Simulation summary

orthorhombic AsCu3S4 (Pmn21), platinum substituting for arsenic, 1 in 4; DFT-PBEsol; cell parameter a: 7.357 Å; unit-cell edge length b: 6.334 Å; unit-cell parameter c: 6.072 Å; mean distance between the dopant and its 4 nearest neighbours: 2.281 Å; lattice volume change on a per-atom basis: -0.087 %
Fe4Co (Fmmm); DFT-PBEsol; cell parameter a: 2.788 Å; unit-cell edge length b: 3.955 Å; unit-cell parameter c: 19.80 Å; D_calc: 8.586 g/cm³; average nearest-neighbour interatomic distance: 2.417 Å; minimum interatomic distance: 2.415 Å
monoclinic Al3As4Ga5Sb4 (Cm); DFT-r2SCAN; cell parameter a: 27.39 Å; unit-cell edge length b: 4.184 Å; unit-cell parameter c: 7.242 Å
cubic AlFe2Ga (Pm-3m), copper substituting for gallium (site 1 of 2), 1 in 8; DFT-r2SCAN; cell parameter a: 5.864 Å; mean distance between the dopant and its 8 nearest neighbours: 2.472 Å; lattice volume change on a per-atom basis: -0.293 %
triclinic Ge7SeSnTe7 (P1); DFT-PBEsol; cell parameter a: 4.168 Å; unit-cell edge length b: 7.389 Å; unit-cell parameter c: 14.45 Å
SiO2 (Cmc21); DFT-HSE06; cell parameter a: 8.634 Å; unit-cell edge length b: 10.30 Å; unit-cell parameter c: 8.854 Å
tetragonal B4Y (P4/mbm), oxygen substituting for boron (site 1 of 3), 1 in 32; DFT-r2SCAN; cell parameter a: 7.090 Å; unit-cell parameter c: 4.116 Å; mean distance between the dopant and its 5 nearest neighbours: 2.180 Å; lattice volume change on a per-atom basis: 2.064 %
MgPt8 (I4/mmm), Ag substituting for Pt (next to 1 Mg and 11 Pt), 1 in 24; DFT-r2SCAN; cell parameter a: 8.341 Å; unit-cell parameter c: 3.955 Å; mean distance between the dopant and its 12 nearest neighbours: 2.800 Å; lattice volume change on a per-atom basis: 0.466 %
tetragonal FeNi5 (P4/mmm); DFT-PBEsol; cell parameter a: 2.455 Å; unit-cell parameter c: 10.46 Å; D_calc: 9.203 g/cm³; average nearest-neighbour interatomic distance: 2.448 Å; minimum interatomic distance: 2.441 Å
wolframite-type NbO4Sc (P2/c), sodium substituting for niobium, 1 in 4; DFT-HSE06; cell parameter a: 4.751 Å; unit-cell edge length b: 5.867 Å; unit-cell parameter c: 5.237 Å; mean distance between the dopant and its 6 nearest neighbours: 2.306 Å; lattice volume change on a per-atom basis: 5.264 %
monoclinic Cd4MgS2Se3 (Cm), lithium substituting for cadmium (site 2 of 4), 1 in 12; DFT-r2SCAN; cell parameter a: 7.266 Å; unit-cell edge length b: 4.198 Å; unit-cell parameter c: 17.55 Å; mean distance between the dopant and its 4 nearest neighbours: 2.501 Å; lattice volume change on a per-atom basis: -1.415 %
tetragonal InMgPt2 (I4/mmm); DFT-r2SCAN; cell parameter a: 4.188 Å; unit-cell parameter c: 7.518 Å; D_calc: 13.33 g/cm³; average nearest-neighbour interatomic distance: 2.814 Å; minimum interatomic distance: 2.814 Å
Pt2Al3 (P-3m1), Zr substituting for Al (6-fold site), 1 in 18; DFT-r2SCAN; cell parameter a: 4.259 Å; unit-cell parameter c: 5.196 Å; mean distance between the dopant and its 6 nearest neighbours: 2.677 Å; lattice volume change on a per-atom basis: 2.423 %
CuGaW2O8 (C2/c); DFT-r2SCAN; cell parameter a: 9.210 Å; unit-cell edge length b: 11.37 Å; unit-cell parameter c: 4.914 Å
hexagonal BaMg2 (P63/mmc); DFT-r2SCAN; cell parameter a: 6.658 Å; unit-cell parameter c: 10.56 Å; D_calc: 3.047 g/cm³; average nearest-neighbour interatomic distance: 3.402 Å; minimum interatomic distance: 3.201 Å; vs experimental value: a = 6.663 Å (MgZn2 type (C14))
rhombohedral In4MgNi2 (R-3m); DFT-r2SCAN; cell parameter a: 4.320 Å; unit-cell parameter c: 26.93 Å; D_calc: 6.880 g/cm³; average nearest-neighbour interatomic distance: 2.646 Å; minimum interatomic distance: 2.631 Å
tetragonal CoSn2 (I4/mcm); DFT-r2SCAN; cell parameter a: 6.305 Å; unit-cell parameter c: 5.437 Å; vs experimental value: a = 6.362 Å (295 K, X-ray diffraction)
orthorhombic Al3Ti4 (Cmmm), silicon substituting for aluminum, 1 in 12; DFT-r2SCAN; cell parameter a: 5.131 Å; unit-cell edge length b: 8.884 Å; unit-cell parameter c: 4.917 Å; mean distance between the dopant and its 12 nearest neighbours: 2.757 Å; lattice volume change on a per-atom basis: -0.971 %
monoclinic Ca3Pt7Zn2 (C2/m); DFT-r2SCAN; cell parameter a: 9.464 Å; unit-cell edge length b: 5.465 Å; unit-cell parameter c: 8.989 Å
rhombohedral Cd4Hg3S6Se (R3m); DFT-r2SCAN; cell parameter a: 4.197 Å; unit-cell parameter c: 71.94 Å
monoclinic I2PSbSr4 (P2/m), tin substituting for antimony, 1 in 4; DFT-r2SCAN; cell parameter a: 8.199 Å; unit-cell edge length b: 4.640 Å; unit-cell parameter c: 8.368 Å; mean distance between the dopant and its 6 nearest neighbours: 3.238 Å; lattice volume change on a per-atom basis: 0.202 %
hexagonal Sc5Si3 (P63/mcm), antimony substituting for scandium (15-fold site), 1 in 20; DFT-r2SCAN; cell parameter a: 7.899 Å; unit-cell parameter c: 5.829 Å; mean distance between the dopant and its 15 nearest neighbours: 3.323 Å; lattice volume change on a per-atom basis: 0.122 %
trigonal CN2NbTa2 (P3m1), molybdenum substituting for niobium, 1 in 4; DFT-r2SCAN; cell parameter a: 2.965 Å; unit-cell parameter c: 8.607 Å; mean distance between the dopant and its 6 nearest neighbours: 2.232 Å; lattice volume change on a per-atom basis: -0.807 %
hexagonal C2PSeTi4 (P-6m2), germanium substituting for carbon, 1 in 8; DFT-r2SCAN; cell parameter a: 3.287 Å; unit-cell parameter c: 11.56 Å; mean distance between the dopant and its 6 nearest neighbours: 2.405 Å; lattice volume change on a per-atom basis: 3.963 %